At the DFT-r2SCAN level, Cs2PbSnBi2 (Pnma) shows a cell volume per atom of 50.3 Å³/atom.

According to DFT-r2SCAN, AlSi2As (P3m1) has a cell volume per atom of 21.5 Å³/atom.

At the DFT-r2SCAN level, CsBa₂SiO₄F (I4/mcm) shows a cell volume per atom of 17.6 Å³/atom.

According to DFT-r2SCAN, ScCd₂ (P6₂22) has a cell volume per atom of 22.0 Å³/atom.

At the DFT-r2SCAN level, Y₃ThN₄ (Pm3̄m) shows a cell volume per atom of 15.4 Å³/atom.

At the DFT-r2SCAN level, Pd₆Zn₅ (I4/mmm) shows a cell volume per atom of 14.0 Å³/atom.

According to r2SCAN+rVV10, AgVS₂ (P6₃/mmc) has a cell volume per atom of 17.2 Å³/atom.

At the r2SCAN+rVV10 level, Y(O₂)F (P4̄2₁m) shows a cell volume per atom of 11.3 Å³/atom.

In experiments on Co2FeGa (Fm-3m), the volume is 11.80 Å³/atom (diffraction). According to DFT-r2SCAN, full-Heusler Co₂FeGa has a cell volume per atom of 11.4 Å³/atom.

At the DFT-HSE06 level, CsNaLi₂Lu₂O₅ (Cmcm) shows a cell volume per atom of 13.8 Å³/atom.

According to DFT-r2SCAN, MgZrTi₂N₄ (P4/mmm) has a cell volume per atom of 10.3 Å³/atom.

According to DFT-r2SCAN, Tl₂Te₂O₇ (Imma) has a cell volume per atom of 14.7 Å³/atom.

According to r2SCAN+U, MnPdPt₂O₆ (R3) has a cell volume per atom of 11.7 Å³/atom.

At the DFT-r2SCAN level, LaNdO₂(O₂) (Cm) shows a cell volume per atom of 15.0 Å³/atom.

At the DFT-HSE06 level, HfIrBeGa (F4̄3m) shows a cell volume per atom of 14.6 Å³/atom.

At the DFT-r2SCAN level, Cu2GaBS4 (I-4) shows a cell volume per atom of 16.2 Å³/atom.